DFT results

Mg2SSe [P4/mmm, No. 123], +1.5% uniaxial strain parallel to [110]; HSE06@PBE; computed min. direct gap 3.154 eV
matlockite-type ClFSr [P4/nmm, No. 129]; HSE06@PBE; computed min. direct gap 7.329 eV
HfO5W [I4mm, No. 107], in the unit cell of TiWO5; HSEsol; computed min. direct gap 3.043 eV
inverse spinel Ga2MgO4 [Imma, No. 74]; GGA-PBEsol; computed min. direct gap 2.373 eV
Li2O [Pn-3m, No. 224]; HSEsol; computed min. direct gap 4.636 eV
BeNaSb [P63/mmc, No. 194], under biaxial strain of -2.4% in the (0001) plane; HSE06@PBE; computed min. direct gap 2.012 eV
AlGaSe3 [Pmn21, No. 31]; GGA-PBE; computed min. direct gap 0.390 eV
AsMgNa [P4/nmm, No. 129], under biaxial strain of -1.2% in the (001) plane; PBE0@PBE; computed min. direct gap 2.332 eV
InGaAl2S6 [P-3m1]; HSE06@PBE; computed min. direct gap 1.954 eV
B20 GeRu; BLYP (remark: doubtful: the gap is so narrow that the bands may be crossed or inverted); computed min. direct gap 0.105 eV [measured: band gap 0.15 eV (B20 cubic, ceramic, electrical resistivity)]
Li2NbS6Ta [R3, No. 146]; LAK; computed min. direct gap 1.255 eV
AsLiMg [F-43m, No. 216], uniaxial [001] strain of +1.5%, laterally clamped; GGA-PBEsol; computed min. direct gap 1.437 eV
GeSi3O8 [R3m]; HSE; computed min. direct gap 6.635 eV
beta-Si3N4 [P63/m], -1% uniaxial strain along [1-100]; PBE0@PBE; computed min. direct gap 6.646 eV [measured: unstrained Si3N4 (cubic spinel, Fd-3m): band gap 4.8 eV (powder, soft X-ray absorption and emission spectroscopy)]
GeS2Sn [Pmc21, No. 26]; rev-vdW-DF2; computed min. direct gap 1.210 eV
Ba2O6TiZr [P4/mmm, No. 123], under biaxial strain of -1% in the (001) plane; GGA-PBEsol; computed min. direct gap 2.257 eV
anti-Ruddlesden-Popper Sr4Sb2O [I4/mmm]; r²SCAN+rVV10; computed min. direct gap 1.427 eV
wurtzite AsGa, -0.75% uniaxial strain parallel to [0001]; PW91; computed min. direct gap 0.225 eV [measured: unstrained AsGa (zincblende, F-43m): band gap 1.43 eV]
orthorhombic O4SnW, under biaxial strain of +2.4% in the (010) plane; HSE06@PBE; computed min. direct gap 2.666 eV [measured: unstrained O4SnW (β, P213): optical gap 2.91 eV (powder, microcubes)]
fluorite O2Ti [Fm-3m, No. 225]; r²SCAN; computed min. direct gap 2.169 eV [measured: O2Ti (anatase, I41/amd): smallest direct gap 3.5 eV]
BiCs3 [Fm-3m, No. 225], in the unit cell of Cs3Sb; GW (G0W0@PBEsol); computed min. direct gap 1.349 eV
cubic O3SrTi, under biaxial strain of -1% in the (111) plane; RPBE; computed min. direct gap 2.151 eV [measured: unstrained O3SrTi (Pm-3m): smallest direct gap 3.74 eV (photoelectrolysis quantum efficiency)]
O4SiSn [I-4, No. 82]; PW91; computed min. direct gap 3.471 eV
CdMgSTe [R3m, No. 160], ε_biax = +1% in the (11-20) plane, all other strains zero; PBE0@PBE; computed min. direct gap 2.050 eV
Cd3MgS3Se [P3m1, No. 156]; HSE; computed min. direct gap 2.105 eV
BaSrTi2O6 [P4/mmm]; SCAN; computed min. direct gap 2.229 eV [measured: BaSrTi2O6 (alloy, Pm-3m): smallest direct gap 3.96 eV (film, optical transmittance)]
GeO4Si [P21, No. 4], under biaxial strain of +1.5% in the (001) plane; B3LYP; computed min. direct gap 6.052 eV
Ge3N8Si2Sn [Pm, No. 6], uniaxial [010] strain of +1.6%, laterally clamped; HSE06@PBE; computed min. direct gap 3.530 eV
O6SnSr2Ti [Fm-3m, No. 225]; GGA-PBEsol; computed min. direct gap 3.196 eV
HfMgO3 [R3c, No. 161]; GGA-PBE; computed min. direct gap 5.200 eV
AlAs2Ga [Cm, No. 8], under biaxial strain of +1.6% in the (100) plane; revPBE; computed min. direct gap 0.858 eV
Mg2Pb2Se3Te [R3m, No. 160]; PBE0; computed min. direct gap 2.328 eV